We ran PBEsol on erbium titanium silicide (ErTiSi) in No. 129 and found that its cell parameter a is 3.982 Å, its cell length c is 7.529 Å, its ρ is 6.765 g/cm3, its mean nearest-neighbour (NN) spacing is 2.751 Å and its minimum distance between any two atoms is 2.662 Å. Measurements on it find a = 4.003 Å (powder X-ray diffraction).